DFT results

Q: What does GFN1-xTB (tight binding) give for GaN in R3m (+0.8% biaxial strain in the (0001) plane)?
A: The V/N is 13 Å³/atom.
In experiments on unstrained GaN (P63mc), the volume is 11.52 Å³/atom (diffraction).

Task: estimate the HSE06 result for Sr2CN2F2 in P-3m1.
Answer: V/N 17 Å³/atom